Calculated properties

orthorhombic SiSe₂ (Ibam), +1.5% biaxial strain in the (100) plane | r²SCAN+D3(BJ) | V/N: 28.5 Å³/atom; vs observed: unstrained SiSe2 (Ibam): volume = 28.28 Å³/atom (diffraction)
GePbC₂ (R3m) | GGA-PBE | V/N: 18.2 Å³/atom
ordered Si₀.₅Ge₀.₅ (C2/c) | GGA-PBEsol | V/N: 19.3 Å³/atom
SiO₂ (P3₁21), +2.4% biaxial strain in the (0001) plane | PET-OMAD-S (machine-learned potential) | V/N: 13.4 Å³/atom; vs observed: unstrained SiO2 (P3221): volume = 13.03 Å³/atom (diffraction)
AgCuAl₂ (P6̄m2), -0.5% biaxial strain in the (0001) plane | EAM (force field) (remark: doubtful: it relaxed to a cell whose proportions differ from the given one's by over 8%) | V/N: 15.5 Å³/atom
cubic BaZrO₃ (Pm3̄m), at 5 GPa | r²SCAN | V/N: 14.4 Å³/atom; vs observed: BaZrO3 (Pm-3m) at ambient pressure: volume = 14.73 Å³/atom (diffraction)
Pt | GGA-PBEsol | V/N: 15.0 Å³/atom; vs observed: volume = 15.09 Å³/atom (diffraction)
NiCu (P6̄m2) | MEAM (force field) | V/N: 11.4 Å³/atom